Pt₅Al₂Si [Pbam, No. 55] was studied in GGA-PBE, where its magnetization M equals 0.00 μB per atom.
K₆O(CO₃)₂ [R3̄, No. 148] was studied in r²SCAN, where its formation enthalpy equals -1.72 eV atom⁻¹.
KTcF₄ [P2₁/c, No. 14] was studied in r2SCAN+rVV10, where its mean atomic volume equals 16.1 Å^3/atom.
Within HSE, CsCu₂Br₃ [Cmcm, No. 63] is found to have a calculated minimum direct band gap of 3.07 eV. As measured, it has an optical gap of 3.89 eV (powder, photoluminescence excitation peak at room temperature).
Tl2Ag3ScSe4 [P42/nnm] was studied in r2SCAN+rVV10, where its mean atomic volume equals 25.2 Å^3/atom.
MnTi₅Ta₂O₁₆ [Pmmm, No. 47] was studied in r2SCAN+U, where its formation enthalpy equals -3.15 eV atom⁻¹.
Within r2SCANh, SrAgTeF [P4/nmm, No. 129] is found to have a magnetization M of 0.00 μB per atom.
Within r²SCAN, LiHoSe2 [R-3m] (remark: 4f moments left out) is found to have a magnetization M of 0.00 μB per atom.